First-principles data

When Rh1 Ta5 [#123] (+2% biaxial strain parallel to (001)) is calculated with WC, the atomic volume is 17.3 Å3/atom.
When C1 F2 In2 [#164] is calculated with r2SCAN, the atomic volume is 13.1 Å3/atom.
We ran rVV10 on Bi1 Ca1 I1 Mg1 [#166] and found that its atomic volume is 34.8 Å3/atom.
When Cl1 H1 Se1 Zr1 [#160] is calculated with rVV10, the atomic volume is 18.4 Å3/atom.
When Bi1 Ga2 Sb1 [#115] is calculated with PET-OMAD-S (machine-learned potential), the atomic volume is 30.0 Å3/atom.
When As4 Hf1 Pt4 Ti2 [#121] is calculated with r2SCAN, the atomic volume is 19.5 Å3/atom.
We ran PET-OMat-S (machine-learned potential) on β-cristobalite SiO₂ [#122] and found that its atomic volume is 15.6 Å3/atom. Experimentally, SiO2 (P3221) has a volume of 12.56 Å³/atom (298 K, diffraction).
We ran PET-OMAD-S (machine-learned potential) on Ba1 Si2 [#12] and found that its atomic volume is 24.5 Å3/atom. When Ba1 Si2 (P-3m1) is measured, the volume is 25.20 Å³/atom (diffraction).
When Ag1 Zn3 [#65] is calculated with r2SCAN, the atomic volume is 14.9 Å3/atom.
We ran PET-OMAD-S (machine-learned potential) on F6 Nb1 Zn1 [#149] (+0.8% biaxial strain parallel to (0001)) and found that its atomic volume is 13.1 Å3/atom.
When BaAl2O4 [P6322] is calculated with rigid-ion Morse (force field), the atomic volume is 14.8 Å3/atom. As measured, BaAl2O4 (P6322) has a volume of 14.82 Å³/atom (diffraction).
When RbCl [P63/mmc] is calculated with PBEsol, the atomic volume is 34.8 Å3/atom. In the lab, RbCl (Fm-3m) shows a volume of 35.63 Å³/atom (diffraction).